Compound; Symmetry; System; Method; Remark; Result; observed
trigonal zirconium titanium vanadium carbide Zr3TiV2C6; P3m1; -; r2SCAN meta-GGA; -; "volumetric mass density 6.140 g/cm3; mean nearest-neighbor separation 2.222 Å; unit-cell parameter a 3.174 Å; c-axis lattice parameter 15.36 Å; mean bond length between the Zr site and its 6 nearest neighbours 2.303 Å"; -
orthorhombic Zn2CdHgS3Se; Amm2; -; DFT-LDA; -; lowest zone-center optical phonon frequency (negative if imaginary) 28.33 cm-1; -
tetragonal NbCuRhAl intermetallic; P4mm; -; LAK; doubtful: it includes the strain energy of another functional's geometry; formation energy from the elements -0.45 eV atom⁻¹; -
In2GaAlO6; P-6m2; at 10 GPa; r2SCAN meta-GGA; doubtful: two programs disagree under PBEsol; "mean κ_lat (T = 300 K) 33.48 W/m-K; κL (⊥ c, 300 K) 34.88 W/m-K; isotropic average of the lattice thermal conductivity tensor at 300 K in the absence of isotopic disorder 33.62 W/m-K"; -
rhombohedral ordered Al0.5In1.5O3; R3; -; DFT-LDA; doubtful: it includes the strain energy of another functional's geometry; formation energy from the elements -2.28 eV atom⁻¹; -
Cs2Pb2I3Cl2Br; Amm2; -; r2SCAN meta-GGA; -; average distance between I and its 2 nearest neighbours 3.203 Å; -
trigonal Ga2B4As3Sb3; P3m1; under biaxial strain of +1% in the (0001) plane; r2SCAN meta-GGA; without LO-TO splitting; highest optical phonon frequency at Γ 656 cm-1; -
tetragonal beryllium zinc selenide BeZnSe2; P-4m2; -1% strain applied along the [001] axis; r2SCAN meta-GGA; -; "strain energy Es 0.418 meV/atom; stress along the uniaxial loading direction (positive for tension) -0.743 GPa"; -
tetragonal ZnBiO2I; I4mm; -; r2SCAN meta-GGA; -; formation energy from the elements -1.18 eV atom⁻¹; -
monoclinic Sc6BiAs2Se3; C2/m; -; DFT (PBEsol); -; Debye temperature derived from elastic moduli 357.9 K; -
stannite Cu2ZnSnSe4; -; -1.6% strain applied along the [110] axis; DFT (PBEsol); -; lowest zone-center optical phonon frequency (negative if imaginary) 55.90 cm-1; -
tetragonal MoSiSb; P4/nmm; -; PET-MAD-S 1.6 (machine-learned potential); -; formation energy from the elements -0.14 eV atom⁻¹; -
Mg2TiSn; P4/mmm; -; DFT-LDA; -; "mean density of states in a window of roughly ±0.2 eV centred on EF 0.537 states/eV per atom; mean carrier speed at the Fermi energy 4.172 10⁵ m/s"; -
M-YTaO4; C2/c; +3% strain applied along the [100] axis; PBE0; -; theoretical VBM–CBM gap 6.66 eV; unstrained YTaO4 (C2/c): band gap = 5.0 eV (transmittance)
orthorhombic BeCdSeTe; I212121; -; DFT-LDA; -; formation energy from the elements -0.47 eV atom⁻¹; -
hexagonal chromium aluminum boride Cr2AlB; P63/mmc; -; r2SCAN meta-GGA; without LO-TO splitting; highest optical phonon frequency at Γ 720 cm-1; -